DFT results

Measurements on HfO2 (P21/c) find a = 5.117, b = 5.175, c = 5.291 Å (on the paper's own axes). HSEsol gives monoclinic HfO$_{2}$ a cell length a of 5.084 Å, a b lattice parameter of 5.151 Å, a lattice parameter c of 5.247 Å and an interaxial angle β of 99.50 deg.
As measured, Zr3Al (Pm-3m) has a = 4.372 Å (Cu3Au type). RPBE gives cubic Zr$_{3}$Al [Pm-3m] a cell length a of 4.413 Å.
In experiments on BaCoF4 (Cmc21), a = 4.217, b = 14.657, c = 5.866 Å (296 K, diffraction, on the paper's own axes). r2SCANh predicts that orthorhombic BaCoF$_{4}$ [Cmc2$_{1}$] has a cell length a of 4.189 Å, a b lattice parameter of 14.507 Å and a lattice parameter c of 5.848 Å.
In the lab, PtGe (Pnma) shows a = 5.732, b = 3.701, c = 6.088 Å (diffraction, on the paper's own axes). AM05 predicts that MnP-type PtGe [Pnma] has a cell length a of 5.718 Å, a b lattice parameter of 3.701 Å and a lattice parameter c of 6.076 Å.
As measured, Sn4As3 (R-3m) has a = 4.087, c = 36.045 Å (X-ray diffraction). optB86b-vdW gives rhombohedral Sn$_{4}$As$_{3}$ [R-3m] a cell length a of 4.117 Å and a lattice parameter c of 36.315 Å.
As measured, Sc5Ge3 (P63/mcm) has a = 7.94, c = 5.88 Å (hexagonal). r2SCAN+D4 predicts that hexagonal Sc$_{5}$Ge$_{3}$ [P6$_{3}$/mcm] has a cell length a of 7.915 Å and a lattice parameter c of 5.877 Å.
Measurements on USi2 (I41/amd) find a = 3.922, c = 14.154 Å (diffraction). MS2 gives USi2 [I41/amd] a cell length a of 3.849 Å and a lattice parameter c of 13.894 Å.
When Ag7AsS6 (P213) is measured, a = 10.475 Å (diffraction). rVV10 predicts that argyrodite-type Ag$_{7}$AsS$_{6}$ has a cell length a of 10.632 Å.
When TlS (I4/mcm) is measured, a = 7.77, c = 6.79 Å (TlSe type, normal conditions). PBE predicts that tetragonal TlS [I4/mcm] has a cell length a of 7.999 Å and a lattice parameter c of 6.971 Å.
In experiments on MnPtGa (P63/mmc), a = 4.328, c = 5.576 Å (diffraction). vdW-DF2 gives hexagonal MnPtGa a cell length a of 4.464 Å and a lattice parameter c of 5.792 Å.
As measured, BaSn2S5 (Pccn) has a = 6.674, b = 10.607, c = 11.394 Å (293 K, diffraction, on the paper's own axes). HSE06 gives BaSn2S5 [Pccn] a cell length a of 6.693 Å, a b lattice parameter of 10.688 Å and a lattice parameter c of 11.669 Å.
Experimentally, Zr5Pb3 (P63/mcm) has a = 8.529, c = 5.852 Å (diffraction). r2SCAN gives hexagonal Zr$_{5}$Pb$_{3}$ [P6$_{3}$/mcm] a cell length a of 8.630 Å and a lattice parameter c of 5.867 Å.
In the lab, Fe2(SeO3)3 (P63/m) shows a = 7.872, c = 7.326 Å (single crystal, single-crystal X-ray diffraction). r2SCAN+U predicts that hexagonal Fe$_{2}$(SeO$_{3}$)$_{3}$ [P6$_{3}$/m] has a cell length a of 7.942 Å and a lattice parameter c of 7.371 Å.
Experimentally, CsAu (Pm-3m) has a = 4.258 Å (293 K, diffraction). PBE+D3 predicts that CsCl-type CsAu has a cell length a of 4.240 Å.
Experimentally, TaN (Fm-3m) has a = 4.33 Å (powder). vdW-DF3-opt2 predicts that delta-TaN [Fm-3m] has a cell length a of 4.397 Å.
Experiment gives ZnSnAs2 (I-42d) a = 5.851, c = 11.704 Å (chalcopyrite, 298 K). AM05 predicts that chalcopyrite ZnSnAs$_{2}$ has a cell length a of 5.852 Å and a lattice parameter c of 11.759 Å.